First-principles data

Formula  Space group  Method  Calculated band gap [eV]  measured
Be4Ba15O12Te7  P-3m1  HSE06  1.6  -
Ti2MgCaO6  R3  DD-r²SCANH  5.6  -
InSb2S4Cl  P2_1/m  HSE06  1.3  InSb2S4Cl (C2/m): band gap = 1.8 eV (UV-vis diffuse reflectance)
ZnTe2O5  Pbcn  r²SCAN  2.7  -
Pb2HgO2I2  C2/m  DD-r²SCANH with spin-orbit coupling  2.7  -
Li2HgSiSe4  I-42m  HSE06  2.2  -
TiZr5  P-62m  r²SCAN  0.0  -
Rh2BeO4  Fd-3m  GW (G0W0@r²SCAN)  2.7  -
Rb2MgGeCl6  Pmc21  r²SCAN+rVV10  2.9  -
Nb2Hg2O6Se  C2  r²SCAN  2.1  -
NaCaTa2O6  Cmmm  r²SCAN+rVV10  0.0  -
Cs2B12Br12  R-3  HSE06  3.9  -